crystal; space group; case; experiment; functional; remark; result
AgCo; R3̄m; at 6 GPa; -; GGA-PBEsol; -; "density of states at the Fermi level 1.093 states/eV per atom; mean Fermi velocity 3.423 10⁵ m/s; spin polarisation near the Fermi level -74.51 %; largest spin moment on one atom 1.809 μB"
SnTaS₄; P6̄m2; -; -; LDA; -; density of states within about 0.2 eV of the Fermi level 0.482 states/eV per atom
GeSi₃O₈; P2/m; -1.2% uniaxial strain along [100]; -; rev-vdW-DF2; -; volume 8.3 Å³ per atom
LuAlO₃; P3m1; -; -; LDA; doubtful: it includes the strain energy of another functional's geometry; energy of formation -3.36 eV per atom
TiMoN; I-4m2; -1% uniaxial strain along [001]; -; GGA-PBEsol; -; volume 11.6 Å³ per atom
CdZnSn4O10; Amm2; +1% biaxial strain in the (010) plane; -; GGA-PBEsol; -; volume 13.8 Å³ per atom
rhenium ditelluride; P6₃/mmc; -; -; SevenNet-0 (machine-learned potential); doubtful: it includes the strain energy of another functional's geometry; energy of formation 0.04 eV per atom
Cs2Li2TeSe3; P3m1; at 0.5 GPa; -; PBE+D3(BJ); doubtful; hole mass (harmonic mean over directions) 1.627 m_e
TaHfS₂Se₂; -; sheet; -; GGA-PBE; -; "mean distance to the nearest neighbour 2.540 Å; height between the outermost atoms 3.322 Å; lattice constant a 3.553 Å; lattice constant b 6.174 Å; mean distance from the Ta site to its 6 nearest neighbours 2.578 Å"
GaAl₂As₃; Imm2; -; -; MACE-MPA-0 (machine-learned potential); -; energy of formation -0.44 eV per atom
CaAl2Si2; P-3m1; -; volume 21.11 Å³/atom (diffraction); r²SCAN; -; volume 21.1 Å³ per atom
colquiriite-type VCaLiF₆; P3̄1c; -; -; PBE+U; -; energy of formation -3.59 eV per atom
Al₂Ru₆Nb₃Ti; P3̄m1; -; -; r²SCAN; -; volume 14.8 Å³ per atom
TiTaRuAl; P4mm; on the lattice of TiTaRuCo; -; rSCAN; -; "density of states within about 0.2 eV of the Fermi level 0.944 states/eV per atom; mean Fermi velocity 1.958 10⁵ m/s"
AlInPAs; R3m; +2% biaxial strain in the (0001) plane, other dimensions held; -; GFN1-xTB (tight binding); without LO-TO splitting; top optical phonon 341 cm⁻¹
Mg₂SSe; P4̄m2; -; -; LDA; -; energy of formation -1.30 eV per atom
rutile SnO2; P42/mnm; +3% biaxial strain in the (001) plane; SnO2 (P42/mnm): band gap 3.6 eV (n-type); PBE0; -; theoretical band gap 2.83 eV
zinc-blende SiGe; F-43m; -; -; PET-OMAD-S (machine-learned potential); -; volume 21.2 Å³ per atom
6H-carborundum; -; started as P63mc; band gap 2.9 eV (6H, 300 K, indirect); PBE+D2; -; theoretical band gap 2.03 eV
In₄SeS₃; P3m1; -; -; PBEsol+D3(BJ); -; mean electron mass 0.11 electron masses
ZnCdSSe; Pmm2; at 1 GPa; Cd0.5Zn0.5S0.5Se0.5 (wurtzite, P63mc): band gap 2.45 eV (film, 300 K, optical transmission); HSE06@PBE; -; theoretical band gap 1.98 eV
Ga₂In₂P₃Sb; Pm; -; -; SevenNet-0 (machine-learned potential); without LO-TO splitting; top optical phonon 323 cm⁻¹
In₂NiCu₃Ag₂; R3m; at 3 GPa; -; vdW-DF-cx; -; density of states within about 0.2 eV of the Fermi level 0.331 states/eV per atom
InCoAgPd₃; P3m1; -; -; LDA; -; net moment 0.32 μB per atom
Pb₂FeMnY₂; P4̄m2; -; -; RPBE; -; energy of formation -0.13 eV per atom
rock-salt BaTe; Fm-3m; -2.4% uniaxial strain along [001]; -; GGA-PBE; -; theoretical smallest direct gap 1.897 eV
Pt₁₂FeMn₃; P4/mmm; -; -; PW91; -; "density of states within about 0.4 eV of the Fermi level 0.747 states/eV per atom; spin polarisation near the Fermi level 11.59 %; largest spin moment on one atom 3.721 μB"
A15 AuZr₃; -; -; -; PET-OMat-S (machine-learned potential); -; lowest optical phonon at the zone centre (negative if imaginary) 83.13 cm⁻¹
Ge3HfO8; C2/m; -; -; HSE06@PBE; -; theoretical smallest direct gap 3.845 eV
SnZrMn₂O₆; R3; -; -; LDA; -; net moment 0.00 μB per atom
AlGaInAs₃; P3m1; -; -; GGA-PBEsol; -; "lattice constant a 4.106 Å; lattice constant c 10.09 Å; density 4.918 g/cm³; mean distance to the nearest neighbour 2.481 Å"
B2 nickel monoaluminide; -; -; -; GGA-PBE; without LO-TO splitting; top optical phonon 290 cm⁻¹